LaPdTe (P-6m2) by r²SCAN+rVV10 => bulk modulus 87 GPa
CrMg14CaO16 (Pmmm) by r²SCAN+U => bulk modulus 161 GPa
La4MgIn12 (Im-3m) by DFT-r2SCAN => bulk modulus 55 GPa
Ir2RhSc3 (P-3m1) by DFT-r2SCAN => bulk modulus 170 GPa
RhWV6 (Cmmm) by DFT-r2SCAN => bulk modulus 227 GPa
Pt8Pd2Ru (C2/m) by DFT-r2SCAN => bulk modulus 237 GPa
Al2Ti6O (Fm-3m) by DFT-r2SCAN => bulk modulus 143 GPa
MgAl2Te3Se (P1) by r²SCAN+rVV10 => bulk modulus 34 GPa
trichromium dicarbide (Pnma) by DFT-r2SCAN => bulk modulus 233 GPa; vs measured: bulk modulus 319 GPa (polycrystal, ultrasonic interferometry)
In4Au6Ba (P-6) by DFT-r2SCAN => bulk modulus 76 GPa
Sc2Ni2Ga (C2/c) by DFT-r2SCAN => bulk modulus 117 GPa
NbTaC2 (P4/mmm) by DFT-r2SCAN => bulk modulus 326 GPa
PrLiGe2 (Pnma) by DFT-r2SCAN => bulk modulus 60 GPa
Hf4C2SbS (P-6m2) by DFT-r2SCAN => bulk modulus 167 GPa
Sn5La8As (I-4) by DFT-r2SCAN => bulk modulus 50 GPa
Mo3MnK4O12 (P-1) by r²SCAN+U => bulk modulus 27 GPa
NaBrO4·H2O (C2/c) by DFT-r2SCAN => bulk modulus 17 GPa
manganese monoboride (I41/amd) by DFT-r2SCAN => bulk modulus 250 GPa
C8H18N2O12Se2V2 (P-1) by r²SCAN+U+rVV10 => bulk modulus 24 GPa
LaHfCo6B4 (Pmmm) by DFT-r2SCAN => bulk modulus 217 GPa
ZnAu3Mg2Sc2 (P-4m2) by DFT-r2SCAN => bulk modulus 97 GPa
C15 Pt2Eu by DFT-r2SCAN => bulk modulus 146 GPa
Bi6CoO16S2 (C2) by r²SCAN+U => bulk modulus 52 GPa
NdTeF (P4/nmm) by DFT-r2SCAN => bulk modulus 76 GPa